Computed values

Crystal & Space group & System & Functional & Volume per atom [A^3/atom] & measured \\
\hline
Ga2Al2BSb5 & R3m & - & LDA & 26.1 & - \\
Au & Fm-3m & +1.5% uniaxial strain along [111] & PET-OMat-S (machine-learned potential) & 18.0 & unstrained Au (Fm-3m): volume 16.88 Å³/atom (293 K, diffraction) \\
La2CuAuZn4Ge2 & Amm2 & - & PBEsol & 18.9 & - \\
AlCu2 & P21/m & - & PET-OMAD-S (machine-learned potential) & 12.4 & - \\
SrCaAgP & F-43m & - & r2SCAN & 25.0 & - \\
AlMo2TiC2 MAX phase & - & - & PET-MAD-S 1.6 (machine-learned potential) & 12.2 & - \\
PbSi5 & C2/m & - & MACE-MPA-0 (machine-learned potential) & 23.3 & - \\
Pt6WV & P-6m2 & - & SCAN & 14.5 & - \\